rock-salt CaS (space group Fm-3m), ε_biax = +1.5% in the (001) plane, all other strains zero by PBE -> mean NN distance 2.854 Å, shortest Ca–neighbor distance in the first coordination shell 2.854 Å, longest Ca bond length in the first coordination shell 2.896 Å
Fe2Co3Au3 intermetallic (space group Pmmm) by PBEsol -> net magnetization 1.38 Bohr magnetons per atom
theta-TaN by WC -> volume 10.7 A^3/atom [measured: volume 10.78 Å³/atom (diffraction)]
magnesium vanadium oxide MgV2O6 (space group C2/m), P = 10 GPa by WC -> hole effective mass m_h* harmonically averaged over directions 2.257 m_0